Calculated properties

Q: What does HSE06 give for ordered Ga0.5Al0.5N (space group P4/mmm, #123) (+1% biaxial strain parallel to (100))?
A: The calculated smallest direct gap is 3.481 eV.

Task: estimate the mBEEF result for PbSiSn2 (space group P-6m2, #187).
Answer: density of states within about 0.2 eV of the Fermi level 0.164 states/eV per atom

Q: What does LDA give for AsLuO8PY (space group I-4m2, #119)?
A: The mean electronic relative permittivity is 3.494, the long-wavelength refractive index (mean over directions) is 1.869 and the birefringence (extraordinary less ordinary index) is 0.108.

Task: estimate the r2SCAN result for CN3V2W2 (space group Pm, #6).
Answer: volume 9.6 Å³ per atom

In experiments on unstrained AgAlSe2 (I-42d), the band gap is 2.55 eV.
Task: estimate the PBEsol+D3(BJ) result for silver aluminum selenide (AgAlSe2) (space group P-4m2, #115) (biaxially strained by +1.5% in the (001) plane, cell otherwise fixed).
Answer: calculated band gap 0.64 eV

Q: What does r2SCAN give for B2Hf2In (space group Cmmm, #65)?
A: The volume is 14.8 Å³ per atom.

As measured, SrRuO3 (Pnma) has a volume of 12.08 Å³/atom (diffraction).
Q: What does PBEsol give for SrRuO3 (space group Imma)?
A: The volume is 11.9 Å³ per atom.

Q: What does HSE06 give for MoSi2Ti (space group Pmm2, #25)?
A: The calculated band gap is 0.00 eV.

Task: estimate the r2SCAN result for AlGe2NiSr (space group I4mm, #107).
Answer: density of states within about 0.2 eV of the Fermi level 0.327 states/eV per atom, Drude plasma energy (mean over directions) 4.615 eV, Drude plasma energy (in the basal plane) 4.497 eV, Drude plasma energy (along c) 4.843 eV, resistivity times mean free path, ρλ (mean over directions) 17.18 10⁻¹⁶ Ω m² and resistivity times mean free path, ρλ (in the basal plane) 18.13 10⁻¹⁶ Ω m²

Q: What does r²SCAN+D3(BJ) give for Sc3Cu3SiGe2 (space group P-62m)?
A: The volume is 15.5 Å³ per atom.

Q: What does PBEsol give for Cs4Ba3SrBi4 (space group I-42m)?
A: The hole mass (harmonic mean over directions) is 0.795 m_e, the shear modulus (Hill average) is 5.32 GPa, the Young's modulus (Hill average) is 13.94 GPa, the highest zone-centre vibration of the computed cell is 116.7 cm⁻¹, the energy of mixing from CsSrBi and CsBaBi in the P4/nmm structure is 2.158 meV/atom and the Poisson's ratio (Hill average) is 0.309.

Task: estimate the EAM (force field) result for NiCuAl2 (space group P3m1) (remark: doubtful: it relaxed to a cell whose proportions differ from the given one's by over 8%).
Answer: volume 14.1 Å³ per atom

Q: What does PBEsol give for Ca3GaHg2 (space group P4/mmm, #123)?
A: The lowest optical phonon at the zone centre (negative if imaginary) is 48.33 cm⁻¹.

Task: estimate the B3LYP result for LiPbPtY (space group F-43m, #216).
Answer: calculated band gap 1.05 eV

Q: What does MACE-MPA-0 (machine-learned potential) give for BTiZn (space group P-3m1, #164)?
A: The lowest optical phonon at the zone centre (negative if imaginary) is 90.17 cm⁻¹.

Task: estimate the GAM result for CTiV (space group P21/m, #11).
Answer: energy of formation -0.16 eV per atom